Computed values

PBE predicts that tetragonal VSi2 [#139] has a volume of 12.8 Å3/atom. When VSi2 (P6422) is measured, the volume is 12.82 Å³/atom (diffraction).

MACE-MPA-0 (machine-learned potential) gives tetragonal YScN2 [#123] a volume of 13.3 Å3/atom.

PET-OMat-S (machine-learned potential) gives NbVO5 [Pmn21] (-3% uniaxial strain along [010]) a volume of 13.5 Å3/atom.

PBEsol predicts that Pt3Zn3Sn2 [P-6m2] (+3% biaxial strain in the (0001) plane) has a volume of 17.0 Å3/atom.

PBEsol+D3(BJ) predicts that Ag2AlGaTe4 [I-4] has a volume of 28.8 Å3/atom.

PBE+U gives rhombohedral Na7VO6 [#146] a volume of 12.9 Å3/atom.

LDA predicts that cubic MnSe [#216] (spin-restricted) has a volume of 17.3 Å3/atom. In experiments on MnSe (F-43m), the volume is 24.64 Å³/atom (diffraction).

PET-MAD-S 1.6 (machine-learned potential) gives Ba2SrTi3O9 [Cmmm] (at 10 GPa) a volume of 11.8 Å3/atom.

SevenNet-0 (machine-learned potential) gives orthorhombic CaPbTi2O6 [#25] (remark: doubtful: it relaxed to a cell whose proportions differ from the given one's by over 8%) a volume of 13.7 Å3/atom.

PET-OMat-S (machine-learned potential) gives monoclinic Sc2O3 [#12] (-1.2% [001] uniaxial strain) a volume of 12.3 Å3/atom. Experiment gives unstrained Sc2O3 (Ia-3) a volume of 11.80 Å³/atom (diffraction).

PET-MAD-S 1.6+D3(BJ) (machine-learned potential) predicts that tetragonal ordered Rb0.6Na0.4Br [#139] has a volume of 34.9 Å3/atom.

PET-OMAD-S (machine-learned potential) gives triclinic Pb4AsTe2Br [#1] (Cm atomic arrangement) a volume of 31.7 Å3/atom.

PET-OMat-S (machine-learned potential) predicts that cubic MnAuNiIn [#215] has a volume of 16.2 Å3/atom.

PET-OMAD-S (machine-learned potential) predicts that orthorhombic ordered In0.5Ga0.25Al0.25Sb0.25As0.75 [#25] (+1% [010] uniaxial strain) has a volume of 26.9 Å3/atom.

PBE gives tetragonal Sr2TaSnO6 [#123] a volume of 14.2 Å3/atom.

GFN1-xTB (tight binding) gives Al2PAs [Cc] a volume of 21.4 Å3/atom.

PET-OMat-S (machine-learned potential) predicts that anti-La2O3-type Mg3Sb2 has a volume of 26.5 Å3/atom. As measured, it has a volume of 26.18 Å³/atom (diffraction).

MACE-MPA-0 (machine-learned potential) predicts that rhombohedral Ga3BSb4 [#160] has a volume of 26.8 Å3/atom.

PBE gives spinel Sn3N4 a volume of 13.6 Å3/atom.

PBEsol predicts that Y3C2Br [P-3m1] (+1.5% biaxial strain in the (0001) plane) has a volume of 19.3 Å3/atom.

LDA predicts that tetragonal IrAl2 [#123] has a volume of 16.6 Å3/atom.

PBE gives monoclinic ordered PdGe0.5Si0.5 [#11] (+0.75% [010] uniaxial strain) a volume of 15.9 Å3/atom.

PBE predicts that orthorhombic WTiO4 [#65] (+1.2% [100] uniaxial strain) has a volume of 11.2 Å3/atom.

PET-OMat-S (machine-learned potential) gives NaGa4 [I4/mmm] (-0.5% uniaxial strain along [001]) a volume of 20.8 Å3/atom. Experiment gives unstrained NaGa4 (I4/mmm) a volume of 19.96 Å³/atom (diffraction).